DFT results

Ga2PF [R3m] was studied in rev-vdW-DF2, where its volume equals 18.3 Å³/atom. Within DFT-PBE, In2Al4AsPSb4 [P3m1] is found to have a volume of 29.3 Å³/atom. Within DFT-PBEsol, tetragonal Zr-Al compound Zr2Al [I4/mcm] (+0.8% biaxial strain in the (001) plane) is found to have a volume of 20.5 Å³/atom. cubic Cu-Cd-Pb compound Cu2CdPb [Fm-3m] was studied in DFT (LDA), where its volume equals 16.8 Å³/atom. Within DFT (LDA), Ba2TiVS6 [P-3m1] (+0.75% biaxial strain in the (11-20) plane) is found to have a volume of 20.8 Å³/atom. tetragonal GeSiO4 [I-4] (-1% biaxial strain in the (001) plane) was studied in CHGNet 0.3.0 (machine-learned potential), where its volume equals 15.7 Å³/atom. Within PBE+D3(BJ), Mo3ReS8 [Imm2] (+0.75% uniaxial strain along [100]) is found to have a volume of 17.2 Å³/atom. Sc2TiSiO7 [Cm] (+1% uniaxial strain along [100]) was studied in rigid-ion Morse (force field), where its volume equals 12.5 Å³/atom. hexagonal TaNbVN3 (tantalum niobium vanadium nitride) [P-6] (-1.5% biaxial strain in the (0001) plane) was studied in PET-MAD-S 1.6 (machine-learned potential), where its volume equals 10.5 Å³/atom. Experiment gives Fe3Ge (P63/mmc) a volume of 12.21 Å³/atom (diffraction). cubic Fe3Ge (iron germanide) [Pm-3m] was studied in DFT-r2SCAN, where its volume equals 12.3 Å³/atom. Ga3Al2Sb5 [R3m] was studied in DFT-PBE, where its volume equals 30.1 Å³/atom. Within SevenNet-l3i5 (machine-learned potential), wurtzite SiGe is found to have a volume of 21.9 Å³/atom. rhombohedral BiRuTi2O6 (bismuth ruthenium titanium oxide) [R3] was studied in SevenNet-l3i5 (machine-learned potential), where its volume equals 11.7 Å³/atom. tetragonal SnTi2N2O [I4mm] was studied in MACE-MPA-0 (machine-learned potential), where its volume equals 12.5 Å³/atom. SnGeSi14 [P-42m] was studied in DFT-r2SCAN, where its volume equals 21.0 Å³/atom. rhombohedral Li4CaCdSi2 (lithium calcium cadmium silicide) [R-3m] was studied in PBE+rVV10L, where its volume equals 17.0 Å³/atom. Within PET-OMat-S (machine-learned potential), TiTaC2 [R-3m] is found to have a volume of 10.7 Å³/atom. Within DFT-r2SCAN, tetragonal Ca-Fe-Mo-Bi compound Ca2FeMoBi4 [P-4m2] (at 6 GPa) is found to have a volume of 24.0 Å³/atom. Within PET-OMat-S (machine-learned potential), hexagonal TaNbC2 (tantalum niobium carbide) [P-6] is found to have a volume of 12.3 Å³/atom. cubic InB3P4 [P-43m] was studied in AM05, where its volume equals 14.8 Å³/atom. monoclinic Ni-Cu-In-Bi compound Ni3Cu3InBi [Pm] was studied in DFT (LDA), where its volume equals 13.4 Å³/atom. Within revPBE, orthorhombic Ni-Ga-Al compound Ni2GaAl3 [Pmmm] (at 3 GPa) is found to have a volume of 15.3 Å³/atom. trigonal TaMo3S4Se4 [P3m1] (-2% biaxial strain in the (0001) plane) was studied in rev-vdW-DF2, where its volume equals 18.9 Å³/atom. rhombohedral PbSi4C5 [R3m] was studied in GFN1-xTB (tight binding), where its volume equals 12.3 Å³/atom. Within MS2, TiWCN [R3m] (at 6 GPa) is found to have a volume of 9.8 Å³/atom. Within PET-OMat-S (machine-learned potential), orthorhombic MnZnO2 (manganese zinc oxide) [Pmc2_1] (-3% biaxial strain in the (001) plane) is found to have a volume of 12.9 Å³/atom. Mo4S3Te5 [Cm] (-1.5% uniaxial strain along [100]) was studied in r2SCAN+rVV10, where its volume equals 22.4 Å³/atom. orthorhombic Ni4SiGe3 [Pmn2_1] was studied in PET-OMat-S (machine-learned potential), where its volume equals 13.3 Å³/atom. Experimentally, unstrained RbCl (Fm-3m) has a volume of 35.60 Å³/atom (diffraction). Within SevenNet-l3i5 (machine-learned potential), CsCl-type RbCl (+2.4% uniaxial strain along [110]) is found to have a volume of 32.3 Å³/atom. tetragonal V-Fe-Pd-Ni compound VFePd3Ni3 [P-4m2] was studied in SevenNet-l3i5 (machine-learned potential), where its volume equals 12.9 Å³/atom. Within PET-OMat-S+D3(BJ) (machine-learned potential), rhombohedral MgCdSSe [R3m] (+0.75% uniaxial strain along [11-20]) is found to have a volume of 25.5 Å³/atom. tetragonal WMoO6 (tungsten molybdenum oxide) [P4mm] was studied in DFT-PBE, where its volume equals 14.4 Å³/atom.